{"formula": "MgHgBeS3", "sg": "Imm2", "xc": "HSE06", "remark": "without LO-TO splitting", "highest optical phonon frequency at Γ [cm-1]": 538}
{"formula": "ordered In0.5Al0.5MoO4", "sg": "P-3m1", "xc": "PBEsol", "remark": "without LO-TO splitting", "highest optical phonon frequency at Γ [cm-1]": 992}
{"formula": "Al2BAs3", "sg": "P3m1", "xc": "r2SCAN", "remark": "without LO-TO splitting", "highest optical phonon frequency at Γ [cm-1]": 635}
{"formula": "ordered Sc0.5Ga0.5N", "sg": "P2/m", "case": "+1.2% biaxial strain parallel to (100)", "xc": "HSE06", "remark": "without LO-TO splitting", "highest optical phonon frequency at Γ [cm-1]": 722}
{"formula": "CaRh2ZnSi", "sg": "I4mm", "case": "under an applied pressure of 5 GPa", "xc": "PET-MAD-S 1.6 (machine-learned potential)", "remark": "without LO-TO splitting", "highest optical phonon frequency at Γ [cm-1]": 398}
{"formula": "Ti6AgGa", "sg": "P-6m2", "xc": "PBEsol", "remark": "without LO-TO splitting", "highest optical phonon frequency at Γ [cm-1]": 281}
{"formula": "K4ZnSb2", "sg": "R-3m", "xc": "HSE06", "remark": "without LO-TO splitting", "highest optical phonon frequency at Γ [cm-1]": 278}
{"formula": "cubic magnesium silicide", "case": "-2% biaxial strain parallel to (111)", "xc": "SevenNet-0+D3(BJ) (machine-learned potential)", "remark": "without LO-TO splitting", "highest optical phonon frequency at Γ [cm-1]": 280, "observed": "unstrained Mg2Si (Fm-3m): highest zone-centre phonon 267 cm⁻¹ (at 300 K)"}
{"formula": "SrMoAsO6", "sg": "P312", "xc": "HSE06", "remark": "without LO-TO splitting", "highest optical phonon frequency at Γ [cm-1]": 760}
{"formula": "In3GaAl3Sb7", "sg": "R3m", "xc": "r2SCAN", "remark": "without LO-TO splitting", "highest optical phonon frequency at Γ [cm-1]": 323}
{"formula": "CsKCaBrI3", "sg": "Imm2", "case": "fixed CsRbCaBrI3 cell", "xc": "MACE-MPA-0 (machine-learned potential)", "remark": "without LO-TO splitting", "highest optical phonon frequency at Γ [cm-1]": 179}
{"formula": "Ag2CdZrS4", "sg": "I-42m", "case": "-0.5% biaxial strain parallel to (100)", "xc": "r2SCAN", "remark": "without LO-TO splitting", "highest optical phonon frequency at Γ [cm-1]": 362}
{"formula": "chalcopyrite copper aluminum ditelluride", "case": "under an applied pressure of 1.5 GPa", "xc": "PBEsol", "remark": "without LO-TO splitting", "highest optical phonon frequency at Γ [cm-1]": 326}
{"formula": "Mg3TaN3", "sg": "Cmcm", "case": "+2% biaxial strain in the (100) plane", "xc": "MACE-MPA-0 (machine-learned potential)", "remark": "without LO-TO splitting", "highest optical phonon frequency at Γ [cm-1]": 786}
{"formula": "ordered In0.5Ga0.5S0.25Se0.75", "sg": "Pm", "case": "(001)-plane biaxial strain: -3%, cell clamped out of plane", "xc": "HSE06+D3(BJ)", "remark": "without LO-TO splitting", "highest optical phonon frequency at Γ [cm-1]": 333}
{"formula": "Ti3Ir2NiAl3", "sg": "P-62m", "case": "+4.5% biaxial strain in the (0001) plane, other dimensions held", "xc": "r2SCAN", "remark": "without LO-TO splitting", "highest optical phonon frequency at Γ [cm-1]": 314}
{"formula": "monoclinic Cu2SiS3", "sg": "Cc", "case": "+1.8% shear strain between [010] and [100]", "xc": "PBEsol", "remark": "without LO-TO splitting", "highest optical phonon frequency at Γ [cm-1]": 542}
{"formula": "Ti4CO", "sg": "P2/m", "xc": "MACE-MPA-0 (machine-learned potential)", "remark": "without LO-TO splitting", "highest optical phonon frequency at Γ [cm-1]": 551}
{"formula": "ScPdGa", "sg": "P-6m2", "xc": "PET-OMat-S (machine-learned potential)", "remark": "without LO-TO splitting", "highest optical phonon frequency at Γ [cm-1]": 218}
{"formula": "ordered AlP0.4As0.4Sb0.2", "sg": "R3m", "case": "under an applied pressure of 6 GPa", "xc": "MACE-MPA-0 (machine-learned potential)", "remark": "without LO-TO splitting", "highest optical phonon frequency at Γ [cm-1]": 481}
{"formula": "VSbO5", "sg": "C2/c", "xc": "PBEsol", "remark": "without LO-TO splitting", "highest optical phonon frequency at Γ [cm-1]": 929}
{"formula": "ordered Cd0.5Hg0.5S", "sg": "C2", "case": "(010)-plane biaxial strain: +2.4%, cell clamped out of plane", "xc": "PBEsol", "remark": "without LO-TO splitting", "highest optical phonon frequency at Γ [cm-1]": 318}
{"formula": "Ga2Te5 (digallium pentatelluride)", "sg": "I4/m", "case": "+1.2% [001]/[110] shear strain", "xc": "r2SCAN", "remark": "without LO-TO splitting", "highest optical phonon frequency at Γ [cm-1]": 233}
{"formula": "hexagonal diamond Sn", "sg": "P63/mmc", "case": "-1.5% biaxial strain in the (0001) plane, other dimensions held", "xc": "MACE-MPA-0 (machine-learned potential)", "remark": "without LO-TO splitting", "highest optical phonon frequency at Γ [cm-1]": 171, "observed": "Sn (β-Sn, I41/amd): highest zone-centre phonon 126.6 cm⁻¹ (Γ5 mode, zero-pressure value of fit to pressure data, Raman spectroscopy)"}